Calculated properties

Q: What does r2SCANh give for orthorhombic Bi$_2$I$_4$O$_{13}$ [P2$_1$2$_1$2$_1$, orthorhombic]?
A: The atomic volume is 15.8 Å³/atom.
As measured, it has a volume of 15.62 Å³/atom (163 K, diffraction).

Q: What does revPBE give for A15 Cr$_3$Ir?
A: The atomic volume is 13.0 Å³/atom.
Experiment gives it a volume of 12.85 Å³/atom (diffraction).

Q: What does PET-OMat (a learned potential that was trained on PBE), at its own relaxed structure and not DFT's give for Pd2ZrSn [Fm-3m]?
A: The atomic volume is 18.2 Å³/atom.

Task: estimate the vdW-DF-cx result for orthorhombic CrC$_6$O$_6$ [Pnma, orthorhombic].
Answer: atomic volume 16.1 Å³/atom
As measured, CrC6O6 (Pnma) has a volume of 14.88 Å³/atom (11 K, diffraction).